{"compound": "FeMnNiPd", "space_group": "P4mm", "method": "PBEsol", "V/N [Å³ per atom]": 13}
{"compound": "NbO₃Sr", "space_group": "R3̄m", "measured": "NbO3Sr (Pnma): volume = 13.07 Å³/atom (diffraction)", "method": "PBEsol", "V/N [Å³ per atom]": 13}
{"compound": "NaO", "space_group": "P6̄2m", "measured": "volume = 12.40 Å³/atom (diffraction)", "method": "PBEsol", "V/N [Å³ per atom]": 12}
{"compound": "Mo₃S₅Se", "space_group": "Cm", "method": "LDA", "V/N [Å³ per atom]": 17}